Simulation summary

HSE06 hybrid DFT predicts that FeMnCo₂Sc₂Ge₄ [C222, orthorhombic] (remark: not the ground state) has a theoretical VBM–CBM gap of 0.00 eV.
MGGAC gives PbSnGe₄ [Imm2, orthorhombic] (+6.75% [010]/[100] shear strain) a theoretical VBM–CBM gap of 0.00 eV.
HSE06 hybrid DFT gives LaIrPoO6 [P312] a theoretical VBM–CBM gap of 1.17 eV.
mTASK predicts that ZnCdSe₂ [R3m, rhombohedral] (+2% (0001) biaxial strain, out-of-plane dimension fixed) has a theoretical VBM–CBM gap of 2.27 eV. Experimentally, unstrained ZnCdSe2 (alloy, F-43m) has a band gap of 2.1 eV (experimental value quoted from Adachi's 2009 compilation).